Simulation summary

DFT (PBE) predicts that Pb2FeTaO6 in P4/mmm (-1% biaxial strain in the (100) plane) has a density of states within about 0.2 eV of the Fermi energy of 0.278 states/eV per atom, a spin polarization P close to the Fermi level of -50.23 %, a maximum site-projected spin moment of 3.467 μ_B, a strain energy Es of 2.581 meV atom⁻¹ and a mean in-plane stress σ∥ (positive = tensile) of -2.853 GPa. In experiments on unstrained Pb2FeTaO6 (alloy, R3m), the ordered moment is 3.08 μB (for Fe, 10 K, neutron powder diffraction).
DFT (PBEsol) gives Cu2ZnZrS4 in I-42m (remark: doubtful) an electron effective mass of 0.71 mₑ.
DFT (r2SCAN) predicts that Pt2Cu3Al3 in P-6m2 (remark: doubtful: it includes the strain energy of another functional's geometry) has a formation energy from the elements of -0.50 eV per atom.
PBE0 predicts that trigonal CdZnSe2 in P3m1 has a calculated band gap of 2.44 eV. Experiment gives CdZnSe2 (alloy, F-43m) a band gap of 2.1 eV (experimental value quoted from Adachi's 2009 compilation).
DFT (PBE) predicts that rutile GeO2 in P42/mnm (started as Pnnm) (remark: doubtful: it includes the strain energy of another functional's geometry) has an energy difference ΔE vs. the rutile-type polymorph of -0.08 meV atom⁻¹.
rSCAN gives tetragonal SrNi2Ge2 in I4/mmm (remark: doubtful: it includes the strain energy of another functional's geometry) a formation energy from the elements of -0.52 eV per atom.
DFT (PBE) gives hexagonal FeGe in P6/mmm a magnetic moment of 0.66 μB per atom. Experiment gives FeGe (P213) a net moment of 0.5 μB/atom (on a bulk sample).
DFT (PBE) gives rutile TiO2 in P42/mnm an atomic volume of 10.7 Å3/atom. As measured, it has a volume of 10.41 Å³/atom (diffraction).